Calculated properties

cubic Rb₂PoBr₆ [Fm3̄m], (111) face, 12.5 Å thick film; DFT (PBEsol); ionization energy 6.4 eV
trigonal KNaTeBr₆ [P312], (112̄0) face, 7.3 Å thick film; DFT (r2SCAN); surface energy 0.2 J/m2
orthorhombic Zr₂Ni₂In [Cmmm], (110) face, 3.8 Å thick film; hybrid DFT (HSE06); calculated band gap 0.0 eV
vacancy-ordered double perovskite Cs₂HfBr₆, (111) face, 12.4 Å thick film; hybrid DFT (HSE06); calculated smallest direct gap 4.618 eV
Cs3H2F [I4/mmm]; TM; hole mass (harmonic mean over directions) 0.966 m_e
monoclinic CrTe₂I [C2/m]; r2SCAN+D3(BJ); lattice constant a 13.60 Å; lattice constant b 3.948 Å; lattice constant c 9.476 Å; density 5.779 g/cm³; mean distance to the nearest neighbour 2.740 Å; β of the conventional cell 101.2 °
C14 TaV₂; DFT (r2SCAN); formation energy -0.1 eV/atom
rhombohedral InAu₂Sb [R3̄m]; PET-OMAD-S (machine-learned potential); volume 22 Å³/atom
CrMnAl2 [P4mm], (110) surface, 10.2 Å film; vdW-DF2 (remark: doubtful: it includes the strain energy of another functional's geometry); surface energy 1.4 J/m2
RhNiAuIn [F-43m], neutral Au vacancy, 32-atom cell; DFT (r2SCAN); mean outward shift of the defect site's first shell of neighbours -0.033 Å; largest shift of a host atom 0.073 Å
tetragonal SrRuO₃ [I4/mcm], Y atom occupying a Ru lattice site, substituted fraction x = 1/8; DFT (r2SCAN); density of states within about 0.4 eV of the Fermi level 0.218 states/eV per atom; spin polarisation near the Fermi level -80.66 %; net spin moment of the cell 15 μB; largest spin moment on one atom 1.495 μB
In3AlSb4 [Amm2]; hybrid DFT (HSE06); calculated widest gap near the Fermi level 0.691 eV; calculated gap between filled and empty levels 0.691 eV
tetragonal MnCo₂Si [P4/mmm]; r2SCAN+rVV10 (remark: doubtful: the average over energy may be far from the value at the Fermi level itself, and can even change the other way); spin polarisation near the Fermi level 90.26 %
Rh2CuAl [Fm-3m], (110) surface, 6.3 Å film; rev-vdW-DF2 (remark: doubtful: it includes the strain energy of another functional's geometry); surface energy 2.1 J/m2
orthorhombic ZrIrP [Pnma], S atom occupying a P lattice site, substituted fraction x = 1/8; MACE-MPA-0 (machine-learned potential); substitution energy 1.1 eV
211 MAX phase Nb₂AlC, Pd atom occupying a Nb lattice site, substituted fraction x = 1/16; TM; density of states within about 0.4 eV of the Fermi level 0.395 states/eV per atom
ScTe3 [Cmcm], sheet, 1 layer; N12-SX; density of states within about 0.2 eV of the Fermi level 0.172 states/eV per atom
orthorhombic Pt₂Cu₅Ge [Pbam], (100) face, 7.9 Å thick film; HSEsol; work function 4.6 eV
trigonal Ba₃Se₂Po [P3̄m1], (112̄0) face, 9.5 Å thick film; optB88-vdW; ionization energy 4.1 eV
orthorhombic BiF₃ [Pnma]; DFT (PBEsol); volume 14 Å³/atom; vs experiment: BiF3 (Fm-3m): volume 12.09 Å³/atom (295 K, diffraction)
monoclinic GdH₂O₂Cl [P2₁/m], neutral missing Cl atom, 24-atom host supercell; DD-r2SCANH; calculated widest gap near the Fermi level 4.819 eV; calculated gap between filled and empty levels 1.775 eV; net spin moment of the cell 29 μB; largest spin moment on one atom 7.023 μB
tetragonal RbKCdO₂ [I4mm], (110) face, 11.3 Å thick film; hybrid DFT (HSE06); ionization energy 4.8 eV
AgCl [P42/mnm], (110) surface, 7.5 Å film; hybrid DFT (HSE06) (remark: doubtful: the cells may differ in a second way, such as a distortion that only some of them made, so their differences needn't come from the stated change); ionization energy 7.2 eV; vs experiment: AgCl (Fm-3m): ionisation energy 6 eV (photoemission threshold)
Ga3Al5PAs7 [Pm], neutral Al vacancy (site 2 of 5), 32-atom cell; hybrid DFT (HSE06); calculated widest gap near the Fermi level 1.744 eV; calculated gap between filled and empty levels 0.000 eV
alpha2-Ti₃Al, (101̄0) face, 19.7 Å thick film; DFT (PBEsol); surface energy 2.2 J/m2
trigonal CoAl [P3m1], (112̄0) face, 4.0 Å thick film; hybrid DFT (HSE06); calculated band gap 0.0 eV; vs experiment: bulk CoAl (Pm-3m): band gap 0 eV (metallic, no gap)
orthorhombic ordered BaS₀.₂Se₀.₈ [Immm], (100) face, 9.2 Å thick film; LAK (remark: doubtful: it includes the strain energy of another functional's geometry); surface energy 0.7 J/m2
monoclinic In₃Se₄ [C2/m], (110) face, 11.4 Å thick film; SCAN+rVV10 (remark: doubtful: it includes the strain energy of another functional's geometry); surface energy 0.3 J/m2
Cr12AlGaGe2 [Fm-3]; DFT (r2SCAN); density 7.671 g/cm³; mean distance to the nearest neighbour 2.333 Å; lattice constant a 9.085 Å; mean distance from Ga to its 12 nearest neighbours 2.536 Å; mean distance from Al to its 12 nearest neighbours 2.540 Å
monoclinic MnNi₄Ge [C2/m], (100) face, 15.0 Å thick film; DFT (PBEsol); density of states within about 0.2 eV of the Fermi level 0.886 states/eV per atom; spin polarisation near the Fermi level 3.53 %; largest spin moment on one atom 2.975 μB
monoclinic CuAgHgSnTe₄ [C2]; HSE12; calculated band gap 0.6 eV
monoclinic Ba₄AsSe₂Cl [P2/m], Si atom occupying an As lattice site, substituted fraction x = 1/4; DFT (r2SCAN); net spin moment of the cell 1 μB; largest spin moment on one atom 0.549 μB